{"formula": "WPd4", "sg": "No. 87", "case": "(001) surface plane, 9.6 Å film", "xc": "LDA", "density of states within about 0.2 eV of the Fermi level [states/eV per atom]": 0.902}
{"formula": "Ca2Ag", "sg": "No. 140", "xc": "PBEsol", "density of states within about 0.2 eV of the Fermi level [states/eV per atom]": 0.771, "shear modulus (Hill average) [GPa]": 13.53, "Young's modulus (Hill average) [GPa]": 35.55, "elastic constant C11 [GPa]": 51.48, "elastic constant C12 [GPa]": 24.18, "elastic constant C13 [GPa]": 22.93}
{"formula": "LaNiCu2", "sg": "No. 2", "case": "(110) surface plane, 12.1 Å film", "xc": "HSE06", "density of states within about 0.2 eV of the Fermi level [states/eV per atom]": 0.372}
{"formula": "MnCoGe", "sg": "No. 194", "observed": "ordered moment 2.4 μB (hexagonal Ni2In-type, for Mn, NMR)", "xc": "LDA", "density of states within about 0.2 eV of the Fermi level [states/eV per atom]": 0.828, "spin polarisation near the Fermi level [%]": -14.03, "largest spin moment on one atom [μB]": 2.429}
{"formula": "Y4TaN5", "sg": "No. 79", "xc": "r²SCAN", "density of states within about 0.2 eV of the Fermi level [states/eV per atom]": 0.235}
{"formula": "Si2CGe", "sg": "C2/m", "case": "(010) surface, 8.8 Å film", "xc": "r²SCAN", "density of states within about 0.2 eV of the Fermi level [states/eV per atom]": 0.268}
{"formula": "CaRuCoAs2", "sg": "No. 119", "case": "(100) surface plane, 7.9 Å film", "xc": "HSE06", "density of states within about 0.2 eV of the Fermi level [states/eV per atom]": 0.399}
{"formula": "WIr", "case": "film, in (110) orientation,, about 8 Å thick, with Rh for the outermost Ir", "xc": "LDA", "density of states within about 0.2 eV of the Fermi level [states/eV per atom]": 0.862}
{"formula": "ZrTa5Ru6", "sg": "No. 10", "case": "(001) surface plane, 20.4 Å film", "xc": "rMS-RPBEl", "density of states within about 0.2 eV of the Fermi level [states/eV per atom]": 0.672}
{"formula": "Fe3Pt2Pd", "sg": "No. 10", "xc": "PBEsol+SOC", "density of states within about 0.2 eV of the Fermi level [states/eV per atom]": 0.657, "largest spin moment on one atom [μB]": 2.867, "largest orbital moment on one atom, in size [μB]": 0.066}
{"formula": "YRhPdIn", "sg": "No. 216", "case": "(110) surface plane, 9.4 Å film", "xc": "HSE06", "density of states within about 0.2 eV of the Fermi level [states/eV per atom]": 0.442}
{"formula": "TiPt2Al4", "sg": "R-3m", "case": "(0001) surface, 13.8 Å film", "xc": "r²SCAN", "density of states within about 0.2 eV of the Fermi level [states/eV per atom]": 0.286, "spin polarisation near the Fermi level [%]": 23.13, "largest spin moment on one atom [μB]": 0.668}
{"formula": "AgCu3Al2", "sg": "No. 156", "case": "(11-20) surface plane, 6.9 Å film", "xc": "r²SCAN", "remark": "doubtful", "density of states within about 0.2 eV of the Fermi level [states/eV per atom]": 0.324}
{"formula": "IrSn2", "case": "(311) film, about 8 Å thick, with Ge for the outermost Sn", "xc": "BEEF-vdW", "density of states within about 0.2 eV of the Fermi level [states/eV per atom]": 0.615}
{"formula": "ordered Sr3In0.5Al0.5", "sg": "No. 139", "case": "(100) surface plane, 14.3 Å film", "xc": "HSE06", "remark": "doubtful", "density of states within about 0.2 eV of the Fermi level [states/eV per atom]": 0.617}
{"formula": "CaPdNiP2", "sg": "I-4m2", "case": "(100) surface, 8.0 Å film", "xc": "PBEsol", "density of states within about 0.2 eV of the Fermi level [states/eV per atom]": 0.417}
{"formula": "Cr4Ru", "case": "film, in (100) orientation,, about 10 Å thick ({210} on the underlying cubic axes)", "xc": "HSE06", "density of states within about 0.2 eV of the Fermi level [states/eV per atom]": 0.642}
{"formula": "MoPd12", "sg": "Im-3", "case": "(001) surface, 3.7 Å film", "xc": "PBEsol", "density of states within about 0.2 eV of the Fermi level [states/eV per atom]": 1.601}
{"formula": "Pd3CuGa2", "sg": "No. 123", "xc": "v2-sregTM", "density of states within about 0.2 eV of the Fermi level [states/eV per atom]": 0.406}
{"formula": "SrIn2Bi", "sg": "Pmmn", "xc": "PBEsol", "density of states within about 0.2 eV of the Fermi level [states/eV per atom]": 0.322}
{"formula": "CaLa2Ni2", "sg": "No. 65", "xc": "HISS", "density of states within about 0.2 eV of the Fermi level [states/eV per atom]": 0.691}
{"formula": "HfGe", "sg": "No. 225", "xc": "HSE06", "density of states within about 0.2 eV of the Fermi level [states/eV per atom]": 0.192, "mean Fermi velocity [10⁵ m/s]": 6.550}
{"formula": "PdIn2", "sg": "I4/mcm", "case": "(100) surface, 9.8 Å film", "xc": "r²SCAN", "density of states within about 0.2 eV of the Fermi level [states/eV per atom]": 0.367}
{"formula": "Ta2VC2", "sg": "No. 166", "case": "(11-20) surface plane, 7.7 Å film", "xc": "HSE06", "density of states within about 0.2 eV of the Fermi level [states/eV per atom]": 0.439}